1. MgY2Te4 (space group P-6m2): DFT-PBE single-crystal elastic constant C13 21.64 GPa, single-crystal elastic constant C33 72.04 GPa, single-crystal elastic constant C44 6.66 GPa, ν (Hill average) 0.431
2. 1T-platinum ditelluride: PBE+D3(BJ) single-crystal elastic constant C13 46.35 GPa, single-crystal elastic constant C33 79.25 GPa, single-crystal elastic constant C44 47.51 GPa, directionally averaged bare plasma frequency 4.985 eV, in-plane Drude plasma frequency 5.186 eV, intraband plasma frequency ωp (E ∥ c) 4.555 eV [expt.: plasma energy = 3.43 eV (in the basal plane, at 10 K, from infrared reflectivity, on a single crystal), plasma energy = 3.43 eV (in the basal plane, 10 K, Drude-Lorentz fit to infrared conductivity)]
3. trigonal ordered In0.5Ga0.5S (space group No. 164): PBE+D3(BJ) single-crystal elastic constant C13 11.16 GPa, single-crystal elastic constant C33 38.27 GPa, single-crystal elastic constant C44 9.79 GPa, ν (Hill average) 0.255
4. tetragonal O2 Sc2 Se1 (space group No. 139): DFT (LDA) single-crystal elastic constant C13 47.47 GPa, single-crystal elastic constant C33 200.8 GPa, single-crystal elastic constant C44 11.17 GPa, ν (Hill average) 0.339
5. rhombohedral ordered Na0.5Li0.5Ta0.5Nb0.5O3 (space group No. 146): DFT-PBEsol single-crystal elastic constant C13 62.90 GPa, single-crystal elastic constant C33 216.9 GPa, single-crystal elastic constant C44 55.65 GPa, ν (Hill average) 0.244, longitudinal sound velocity vl (polycrystalline) 5.766 km s⁻¹, transverse elastic wave velocity in the polycrystal 3.354 km s⁻¹
6. tetragonal C1 Hf1 N1 Zr1 (space group No. 123): DFT-PBEsol single-crystal elastic constant C13 109.1 GPa, single-crystal elastic constant C33 566.4 GPa, single-crystal elastic constant C44 175.0 GPa, ν (Hill average) 0.203, longitudinal sound velocity vl (polycrystalline) 7.168 km s⁻¹, transverse elastic wave velocity in the polycrystal 4.376 km s⁻¹
7. trigonal Lu1 O3 Sc1 (space group No. 164): DFT-PBEsol single-crystal elastic constant C13 121.3 GPa, single-crystal elastic constant C33 212.4 GPa, single-crystal elastic constant C44 98.43 GPa, ν (Hill average) 0.386, longitudinal sound velocity vl (polycrystalline) 5.501 km s⁻¹, transverse elastic wave velocity in the polycrystal 2.371 km s⁻¹
8. trigonal Ga4 In4 N12 Sc1 Y3 (space group No. 156): DFT-PBEsol single-crystal elastic constant C13 97.59 GPa, single-crystal elastic constant C33 352.9 GPa, single-crystal elastic constant C44 77.30 GPa, ν (Hill average) 0.343, longitudinal sound velocity vl (polycrystalline) 6.163 km s⁻¹, transverse elastic wave velocity in the polycrystal 3.010 km s⁻¹
9. zinc oxide: DFT (LDA) single-crystal elastic constant C13 121.8 GPa, single-crystal elastic constant C33 233.7 GPa, single-crystal elastic constant C44 35.52 GPa, ν (Hill average) 0.383, longitudinal sound velocity vl (polycrystalline) 6.007 km s⁻¹, transverse elastic wave velocity in the polycrystal 2.621 km s⁻¹ [expt.: C13 = 101.3 GPa (hexagonal, single crystal, 293 K, ultrasonic), C33 = 210.9 GPa (single crystal, 300 K), C44 = 44.1 GPa (zincite, single crystal, 298 K), Poisson's ratio = 0.357 (zincite, polycrystal, 298 K, 99% dense, ultrasonic interferometry), longitudinal speed of sound = 6.37 km/s (303 K), transverse speed of sound = 2945 m/s (wurtzite)]
10. rhombohedral ordered AlP0.5As0.5 (space group No. 160): PBE+D4 single-crystal elastic constant C13 40.74 GPa, single-crystal elastic constant C33 159.2 GPa, single-crystal elastic constant C44 39.52 GPa, ν (Hill average) 0.264, empirical-model Hv 6.788 GPa, longitudinal sound velocity vl (polycrystalline) 6.742 km s⁻¹
11. hexagonal Ga2 Y1 (space group No. 191): DFT-r2SCAN single-crystal elastic constant C13 34.42 GPa, single-crystal elastic constant C33 116.7 GPa, single-crystal elastic constant C44 59.48 GPa, ν (Hill average) 0.192, longitudinal sound velocity vl (polycrystalline) 5.241 km s⁻¹, transverse elastic wave velocity in the polycrystal 3.236 km s⁻¹
12. trigonal ordered CuCl0.5Br0.5 (space group No. 156): GFN1-xTB (tight binding) single-crystal elastic constant C13 43.45 GPa, single-crystal elastic constant C33 82.84 GPa, single-crystal elastic constant C44 9.70 GPa
13. Rb3Cl2Br (space group P-3m1): DFT-PBE single-crystal elastic constant C13 12.91 GPa, single-crystal elastic constant C33 18.34 GPa, single-crystal elastic constant C44 12.33 GPa, ν (Hill average) 0.295, longitudinal sound velocity vl (polycrystalline) 2.747 km s⁻¹, transverse elastic wave velocity in the polycrystal 1.480 km s⁻¹
14. tetragonal Br1 Cl1 H2 Sr2 (space group No. 99): DFT-PBEsol single-crystal elastic constant C13 29.65 GPa, single-crystal elastic constant C33 45.60 GPa, single-crystal elastic constant C44 25.69 GPa, ν (Hill average) 0.259, longitudinal sound velocity vl (polycrystalline) 4.154 km s⁻¹, transverse elastic wave velocity in the polycrystal 2.370 km s⁻¹
15. tetragonal ordered AgGa0.5Al0.5S2 (space group No. 82): DFT-PBEsol single-crystal elastic constant C13 63.85 GPa, single-crystal elastic constant C33 86.92 GPa, single-crystal elastic constant C44 26.27 GPa
16. rhombohedral B4 N1 P3 (space group No. 160): DFT-PBE single-crystal elastic constant C13 53.14 GPa, single-crystal elastic constant C33 480.6 GPa, single-crystal elastic constant C44 145.3 GPa
17. hcp cobalt (space group No. 194): DFT (LDA) single-crystal elastic constant C13 146.6 GPa, single-crystal elastic constant C33 496.5 GPa, single-crystal elastic constant C44 116.2 GPa, largest atomic spin magnetic moment 1.573 μ_B, ν (Hill average) 0.293, longitudinal sound velocity vl (polycrystalline) 6.705 km s⁻¹ [expt.: C13 = 103 GPa (hexagonal, single crystal, 298 K, adiabatic), C33 = 358.1 GPa (hcp, single crystal, 298 K), C44 = 75.5 GPa (hcp, single crystal), ordered moment = 1.72 μB (for Co, 0 K, neutron diffraction), Poisson's ratio = 0.31 (hexagonal), longitudinal speed of sound = 5730 m/s (hcp, 293 K)]
18. tetragonal Ga1 Zn2 Zr1 (space group No. 123): DFT-PBEsol single-crystal elastic constant C13 70.15 GPa, single-crystal elastic constant C33 189.3 GPa, single-crystal elastic constant C44 81.44 GPa, ν (Hill average) 0.235, longitudinal sound velocity vl (polycrystalline) 5.326 km s⁻¹, transverse elastic wave velocity in the polycrystal 3.136 km s⁻¹
19. Al2SbAs (space group P-4m2): DFT (LDA) single-crystal elastic constant C13 48.31 GPa, single-crystal elastic constant C33 95.60 GPa, single-crystal elastic constant C44 45.10 GPa, ν (Hill average) 0.269, empirical-model Hv 5.299 GPa, longitudinal sound velocity vl (polycrystalline) 5.229 km s⁻¹
20. trigonal selenium (space group No. 152): DFT-r2SCAN (remark: doubtful: it relaxed to a cell whose proportions differ from the given one's by over 8%) single-crystal elastic constant C13 14.16 GPa, single-crystal elastic constant C33 81.68 GPa, single-crystal elastic constant C44 14.69 GPa, ν (Hill average) 0.269, longitudinal sound velocity vl (polycrystalline) 2.344 km s⁻¹, transverse elastic wave velocity in the polycrystal 1.317 km s⁻¹ [expt.: C13 = 26.2 GPa (hexagonal, single crystal, 300 K), C33 = 74.1 GPa, C44 = 18.3 GPa (at room temperature, on a single crystal), Poisson's ratio = 0.27 (trigonal, isotropic value calculated from elastic data), longitudinal speed of sound = 3350 m/s (293 K); Se (amorphous): transverse speed of sound = 0.96 km/s (290 K)]
21. tetragonal ordered Zr0.5Ti0.5CoP (space group No. 115): DFT (LDA) single-crystal elastic constant C13 130.7 GPa, single-crystal elastic constant C33 346.7 GPa, single-crystal elastic constant C44 99.73 GPa, ν (Hill average) 0.280, longitudinal sound velocity vl (polycrystalline) 7.290 km s⁻¹, transverse elastic wave velocity in the polycrystal 4.027 km s⁻¹
22. BaNa2S2 (space group P-3m1): DFT-PBEsol single-crystal elastic constant C13 25.32 GPa, single-crystal elastic constant C33 57.21 GPa, single-crystal elastic constant C44 24.61 GPa, ν (Hill average) 0.259, longitudinal sound velocity vl (polycrystalline) 4.574 km s⁻¹, transverse elastic wave velocity in the polycrystal 2.610 km s⁻¹
23. trigonal Al1 B1 Ga1 N3 (space group No. 156): DFT-r2SCAN single-crystal elastic constant C13 105.4 GPa, single-crystal elastic constant C33 594.6 GPa, single-crystal elastic constant C44 110.0 GPa
24. tetragonal ordered Sn0.1Si0.9 (space group No. 119): GFN1-xTB (tight binding) single-crystal elastic constant C13 62.02 GPa, single-crystal elastic constant C33 123.8 GPa, single-crystal elastic constant C44 46.93 GPa